DFT results

We ran GGA-PBE on rhombohedral ordered Mg₀.₈Zn₀.₂O [R3̄m] (-1.5% (101̄0) biaxial strain) and found that its calculated bandgap is 3.4 eV.
When tetragonal TiGeO₄ [P4̄2₁m] is calculated with r²SCAN, the calculated Eg (direct) is 1.966 eV.
When WMoS2Se2 [P-6m2] (+3% biaxial strain in the (0001) plane) is calculated with GW (G₀W₀@LDA) (remark: doubtful), the calculated bandgap is 0.4 eV. In experiments on WMoS2Se2 (alloy, P63/mmc), the optical gap is 1.74 eV (nanostructure, UV-Vis absorbance).
When alpha-AgF2 [Pbca] (+3% biaxial strain in the (001) plane) is calculated with rev-vdW-DF2, the cell volume per atom is 14 Å³ per atom. Measurements on unstrained AgF2 (Pbca) find a volume of 13.59 Å³/atom (diffraction).
We ran GGA-PBE on rhombohedral ordered In₀.₇₅Ga₀.₂₅P [R3m] and found that its calculated bandgap is 0.4 eV. Experiment gives In0.75Ga0.25P (P63mc) a band gap of 1.6 eV (nanostructure, 10 K, photoluminescence assigned to band-to-band emission).
We ran PW91 on rhombohedral CrBO₃ [R3̄c] (spin polarization neglected) (remark: doubtful: it includes the strain energy of another functional's geometry) and found that its energy referenced to the state obtained from a ferromagnetic (FM) initial guess is 1708 meV per Cr atom.
We ran LDA on cubic CoFe [Pm3̄m] (-2% strain applied along the [111] axis) and found that its net magnetic moment μ is 2.1 μB/atom. Experiment gives unstrained CoFe (Pm-3m) a saturation moment per atom of 2.42 μB (ordered alloy).
We ran GGA-PBEsol on ε-Cu₃Sn [Pmmn] and found that its a-axis length is 4.256 Å, its unit-cell parameter b is 5.437 Å, its c-axis lattice parameter is 4.780 Å, its mass per unit volume is 9.288 g/cm^3, its average distance from each atom to its closest neighbor is 2.595 Å and its shortest Sn–X distance (X any atom) is 2.693 Å. Experimentally, it has a = 4.32, b = 5.49, c = 4.74 Å (diffraction, on the paper's own axes) and a density of 8.9 g/cm³ (orthorhombic Cu3Ti type).
When orthorhombic TiCrO₂Br₂ [Pmm2] is calculated with rVV10, the net magnetic moment μ is 0.7 μB/atom.
When tetragonal MnFeNi₆ [P4/mmm] (uniaxial strain ∥ [001]: +1.6%, transverse dimensions constant) is calculated with PET-OMat-S (machine-learned potential), the energy difference ΔE with respect to the unstrained lattice is 2.146 meV/atom and the uniaxial normal stress (compression negative) is 3.867 GPa.
When monoclinic ordered Ge₀.₂₅Si₀.₇₅C [Cm] ([001]–[010] shear strain: +1.5%) is calculated with PET-MAD-S 1.6 (machine-learned potential), the energy difference ΔE with respect to the unstrained lattice is 1.236 meV/atom and the shear stress is 2.539 GPa.
We ran LDA on InAlO3 [R3m] and found that its cell volume per atom is 11 Å³ per atom.
We ran SCAN on MoPt2-type VPt2 [Immm] and found that its calculated bandgap is 0.0 eV.
When LiAgTa2O6 [R32] (+1.5% biaxial strain in the (0001) plane) is calculated with GGA-PBEsol, the a-axis length is 5.429 Å, the c-axis lattice parameter is 13.60 Å, the mass per unit volume is 8.215 g/cm^3, the average distance from each atom to its closest neighbor is 2.042 Å, the smallest first-neighbour distance of silver is 2.317 Å and the longest Ag bond length in the first coordination shell is 2.317 Å.
We ran GGA-PBE on an ultrathin sheet of NbTe₂ and found that its vacuum work function is 5.0 eV.
When trigonal Mn₂NCl [P3m1] (-1.2% (0001) biaxial strain) is calculated with GGA-PBE, the out-of-plane strain ε⊥ for the (0001) orientation is 0.512 %.
We ran PET-OMat-S (machine-learned potential) on hexagonal BaLa₃Sb₃S [P6̄m2] and found that its E_form is -1.2 eV atom⁻¹.
When trigonal Hg₆SSe₂Te₃ [P3m1] is calculated with PET-OMat-S (machine-learned potential), the stiffness matrix element C44 is 11.77 GPa, the isotropic Poisson ratio (VRH) is 0.336, the polycrystalline longitudinal sound velocity is 2.709 km/s, the transverse sound velocity vt of the polycrystalline aggregate is 1.345 km/s and the Debye temperature (elastic) is 139.9 K.
When trigonal Al₃AsSb₂ [P3m1] (-3% (101̄0) biaxial strain) is calculated with PBE0@PBE, the calculated Eg (direct) is 1.551 eV.
We ran GGA-PBEsol on Ba2LaTaO6 [Fm-3m] and found that its cell volume per atom is 16 Å³ per atom.
When orthorhombic TaWMo [Fmm2] (uniaxial strain ∥ [100]: +3%, transverse dimensions constant) is calculated with LAK, the near-Fermi-level density of states (DOS, window half-width ≈ 0.2 eV) is 0.508 states/eV per atom and the average Fermi velocity is 6.639 10⁵ m/s.
When trigonal SnGe₂Se₂Te [P3m1] is calculated with HSE, the calculated bandgap is 0.5 eV.
When hexagonal ZrMoN₂ [P6̄m2] (-0.5% strain applied along the [11̄00] axis) is calculated with SCAN, the near-Fermi-level density of states (DOS, window half-width ≈ 0.2 eV) is 0.422 states/eV per atom and the average Fermi velocity is 2.632 10⁵ m/s.
We ran PBE+D3(BJ) on trigonal Ga₄TeSeS₂ [P3m1] (-0.8% (0001) biaxial strain) and found that its calculated Eg (direct) is 0.403 eV.